Calculated properties

DFT-r2SCAN gives Mn3CoRu4 in P-3m1 a mean atomic volume of 13.2 Å³ per atom. r²SCAN+rVV10 gives Tl2Hg3PoTe3 in #2 a mean atomic volume of 32.7 Å³ per atom. DFT-r2SCAN predicts that Ti2W3C3 in #12 has a mean atomic volume of 11.7 Å³ per atom. DFT-r2SCAN gives ZrTa2Zn in #216 a mean atomic volume of 18.1 Å³ per atom. When Al2O3 (R-3c) is measured, the volume is 8.48 Å³/atom (diffraction). DFT-r2SCAN gives alumina in #169 a mean atomic volume of 12.0 Å³ per atom. DFT-HSE06 gives LaPtNbO6 in #14 a mean atomic volume of 12.8 Å³ per atom. DFT-r2SCAN predicts that Cr15Ga in #221 has a mean atomic volume of 13.1 Å³ per atom. r²SCAN+U gives Cs23Ba3GdNi4F48 in #1 a mean atomic volume of 22.7 Å³ per atom. DFT-r2SCAN gives Ba2Co5P4 in #12 a mean atomic volume of 16.6 Å³ per atom. DFT-r2SCAN predicts that In2Ta2O5 in #6 has a mean atomic volume of 17.1 Å³ per atom. DFT-r2SCAN gives PdAgGa2 in #123 a mean atomic volume of 15.7 Å³ per atom. DFT-r2SCAN gives MoOs8Ir in #38 a mean atomic volume of 14.2 Å³ per atom. DFT-r2SCAN gives Ba2MgAlN3 in #2 a mean atomic volume of 17.3 Å³ per atom. DFT-r2SCAN gives Mg2CrO4 in #57 a mean atomic volume of 10.1 Å³ per atom. When VAsO5 (P21/c) is measured, the volume is 11.92 Å³/atom (298 K, diffraction). DFT-r2SCAN predicts that vanadyl arsenate in #1 has a mean atomic volume of 17.3 Å³ per atom. r²SCAN+rVV10 gives SnMo2Se5 in P21 a mean atomic volume of 22.7 Å³ per atom. Measurements on NiS2 (Pa-3) find a volume of 15.32 Å³/atom (295 K, diffraction). DFT-r2SCAN predicts that cubic nickel disulfide has a mean atomic volume of 15.4 Å³ per atom. r²SCAN+U predicts that Al2V3O6 in #12 has a mean atomic volume of 9.6 Å³ per atom. DFT-r2SCAN predicts that Sr2CoTeSe5 in #62 has a mean atomic volume of 27.1 Å³ per atom. r²SCAN+U predicts that Ni3ZrO5 in P21/c has a mean atomic volume of 10.5 Å³ per atom. r²SCAN+U+rVV10 predicts that LaFeSnO5 in #129 has a mean atomic volume of 15.4 Å³ per atom. r²SCAN+U predicts that Rb2Fe2O3 in #8 has a mean atomic volume of 21.4 Å³ per atom. Experimentally, Sr2GaTaO6 (I4/m) has a volume of 12.27 Å³/atom (298 K, diffraction). DFT-r2SCAN predicts that Sr2GaTaO6 in I4/m has a mean atomic volume of 12.3 Å³ per atom. DFT-r2SCAN gives Ti4Ta7Mn in #123 a mean atomic volume of 17.5 Å³ per atom. Experiment gives AlBO3 (R-3c) a volume of 7.91 Å³/atom (diffraction). DFT-r2SCAN gives calcite-type AlBO3 in R-3c a mean atomic volume of 7.9 Å³ per atom. DFT-r2SCAN gives HfSn3 in #65 a mean atomic volume of 26.4 Å³ per atom. r²SCAN+U predicts that NaVO(AsO4) in P21/c has a mean atomic volume of 11.8 Å³ per atom. DFT-r2SCAN predicts that TiNiGe in #62 (spin-unpolarized) has a mean atomic volume of 13.7 Å³ per atom. r²SCAN+rVV10 predicts that Bi2Sn2O5 in #4 has a mean atomic volume of 16.6 Å³ per atom. DFT-r2SCAN gives InRhVO6 in #2 a mean atomic volume of 12.0 Å³ per atom. r²SCAN+rVV10 gives Zr(CO3)2 in C2/c a mean atomic volume of 14.2 Å³ per atom. r²SCAN+U gives CuAuCrO5 in #12 a mean atomic volume of 14.2 Å³ per atom.